monoclinic CuMnO$_2$; vdW-DF2; E$_{form}$ -1.55 eV per atom
orthorhombic GeS (Pnma), on the r2SCAN+rVV10 structure; HSE06 with spin-orbit coupling; calculated minimum direct band gap 1.69 eV; vs expt.: smallest direct gap = 1.7 eV (single crystal, 20 K, photoreflectance)
tetragonal sodium tetrathiophosphate (#114); r²SCAN-L; calculated bandgap 2.43 eV; vs expt.: band gap = 4.05 eV (powder, UV-vis diffuse reflectance)
Ti$_2$AlN (#194); r²SCAN+D3; bulk modulus 174 GPa; vs expt.: bulk modulus = 169 GPa (MAX phase)
dipotassium peroxide (K$_2$O$_2$) (#64); PBE0; E$_{form}$ -1.04 eV per atom; vs expt.: formation enthalpy = -494.1 kJ/mol (298.15 K)
cadmium tetraphosphide (CdP$_4$) (#14); rev-vdW-DF2; E$_{form}$ -0.08 eV per atom
cubic barium zirconium oxide (#221); MS2; bulk modulus 162 GPa
Ruddlesden-Popper distrontium titanate (#139), structure relaxed at the r²SCAN level; r²SCAN with independent particles and HSE06's gap, at long wavelengths; index of refraction (n) 2.05; optical birefringence 0.0304